Calculated properties

compound  space group  system  functional  remark  volume per atom [Å3/atom]  expt.
Si3GeSn2  P3m1  -0.75% biaxial strain in the (0001) plane  HSE06  -  24.8  -
PtRu3  Pm-3m, no. 221  -  mBEEF  -  13.5  -
La3PS2  C2/m  -  HSEsol  -  25.3  -
B4P2BiSb  P-4m2  -  HISS  -  14.7  -
S2Ta3  I4/mmm, no. 139  -  vdW-DF-cx  -  16.4  S2Ta3 (Aem2): volume 18.05 Å³/atom (diffraction)
AuIn2  Fm-3m, no. 225  uniaxial strain ∥ [111]: +1.6%  AM05  -  23.8  unstrained AuIn2 (Fm-3m): volume 22.91 Å³/atom (diffraction)
Al3Ga3Ni4Ta2  I4/mmm, no. 139  -  BEEF-vdW  -  13.7  -
ZrAl3-type InPd3  I4/mmm, no. 139  uniaxial strain ∥ [001]: +1%  PET-OMat-S (machine-learned potential)  -  16.5  -
TiMo3S6Te2  P3m1  -1.5% biaxial strain in the (0001) plane  r2SCAN+D3(BJ)  -  19.5  -
AlSiS  R-3m  at 4 GPa  PET-OMAD-S+D3(BJ) (machine-learned potential)  -  19.1  -
Al4As2SeSn  I-42m, no. 121  -  HSE06  doubtful: two programs disagree under PBEsol  24.8  -
Ir4Ni  R-3m  -2% biaxial strain in the (0001) plane  HSE06  -  13.0  -